First-principles data

DFT-LDA run on LaLuO3 (P3m1), (11-20) surface, 7.5 Å film finished: calculated band gap E_g = 2.78 eV [expt.: LaLuO3 (Pnma): optical gap = 5.6 eV (at an unstated temperature, on a single crystal)]
DFT-LDA run on hexagonal SnAt2 (#186), 2D sheet, 3-layer finished: calculated band gap E_g = 1.29 eV
HSE06 hybrid DFT run on rhombohedral CrSb3S8 (#166), 2D sheet, 2-layer finished: calculated band gap E_g = 0.00 eV
HSE06 hybrid DFT run on orthorhombic Fe5Co6Al (#71), (001) facet, 6.0 Å thick film finished: calculated band gap E_g = 0.00 eV
r2SCAN meta-GGA run on Zr2InGa (P4/mmm) finished: calculated band gap E_g = 0.00 eV
HSEsol run on orthorhombic SnSeTe (#62), (010) facet, 8.1 Å thick film finished: calculated band gap E_g = 0.84 eV
r2SCAN+D3(BJ) run on monoclinic calcium diselenite (#15), (001) facet, 10.7 Å thick film finished: calculated band gap E_g = 3.77 eV
r2SCAN meta-GGA run on tetragonal CoGaGe (#129), (001) facet, 10.9 Å thick film finished: calculated band gap E_g = 0.00 eV
HSE06 hybrid DFT run on La2IrGe, (100)-cut slab, slab thickness of about 11 Å, indexed in the ordered cell, La atoms nearest the surface replaced with Y finished: calculated band gap E_g = 0.00 eV
HSE06 hybrid DFT run on monoclinic Cs2TiF4Cl2 (#12), (010) facet, 13.7 Å thick film finished: calculated band gap E_g = 4.84 eV
r2SCAN meta-GGA run on orthorhombic ordered PbS0.2Te0.6Se0.2 (#44) finished: calculated band gap E_g = 0.66 eV
DFT (PBEsol) run on tetragonal WNi3Zn2 (#123), (101) facet, 12.9 Å thick film finished: calculated band gap E_g = 0.00 eV
HSE06 hybrid DFT run on tetragonal Ru2AlSi (#123), (110) facet, 6.2 Å thick film finished: calculated band gap E_g = 0.00 eV
DD-r2SCANH run on monoclinic CdAl4SbP3Se (#6) finished: calculated band gap E_g = 1.45 eV
HSE06 hybrid DFT run on tetragonal Fe4Pd4Ni (#139), (001) facet, 3.6 Å thick film finished: calculated band gap E_g = 0.00 eV
HISS run on tetragonal Ba9Ga4 (#87), (110) facet, 9.4 Å thick film finished: calculated band gap E_g = 0.00 eV
MS-PBEl run on trigonal ordered Cs0.5K0.5NaTe (#164), (10-10) facet, 13.9 Å thick film finished: calculated band gap E_g = 1.73 eV
HSE06 hybrid DFT run on Ag2In, (001) film, about 12 Å thick ({0001} on the underlying hexagonal axes), with Sn for the outermost In finished: calculated band gap E_g = 0.00 eV
HSE06 hybrid DFT run on orthorhombic SrMgGe (#62), (100) facet, 15.5 Å thick film finished: calculated band gap E_g = 0.00 eV
HSE06 hybrid DFT run on Rb2AuCuTe2 (C2/m), (010) surface, 8.1 Å film finished: calculated band gap E_g = 0.83 eV
vdW-DF3-opt2 run on InGaN2, (100) film, about 8 Å thick ({11-20} on the underlying hexagonal axes) finished: calculated band gap E_g = 0.59 eV
HSE06 hybrid DFT run on orthorhombic ordered Al0.25In0.75P (#64) finished: calculated band gap E_g = 0.00 eV [expt.: Al0.25In0.75P (alloy, P63mc): band gap = 2.05 eV (nanostructure, 300 K, cathodoluminescence)]
rev-vdW-DF2 run on Sn2ZrF8 (C2/m) finished: calculated band gap E_g = 3.84 eV
r2SCAN+D3(BJ) run on trigonal Ru3RhPt2 (#156) finished: calculated band gap E_g = 0.00 eV
HSE06 hybrid DFT run on titanium dioxide-II finished: calculated band gap E_g = 4.24 eV [expt.: TiO2 (Pbcn): band gap = 3.18 eV (powder, nanostructure, valence-loss EELS and UV-VIS diffuse reflectance)]
r2SCANh run on CdHg3S2Te2 (Amm2) finished: calculated band gap E_g = 0.16 eV
r2SCAN meta-GGA run on tetragonal YSc4Ir5 (#123) finished: calculated band gap E_g = 0.00 eV
DFT (PBEsol) run on hexagonal Mg3Ga (#187), (11-20) facet, 7.9 Å thick film finished: calculated band gap E_g = 0.00 eV
HSE06 hybrid DFT run on trigonal CsRhSe2 (#164), (11-20) facet, 9.7 Å thick film finished: calculated band gap E_g = 1.04 eV
r2SCAN+SOC run on BaPdAg2In4 (R-3m), (10-10) surface, 6.7 Å film finished: calculated band gap E_g = 0.00 eV
HSE06 hybrid DFT run on tetragonal LaRh4Ge2 (#136) finished: calculated band gap E_g = 0.00 eV
DFT (PBEsol) run on hexagonal Ni3Pt (#194) finished: calculated band gap E_g = 0.00 eV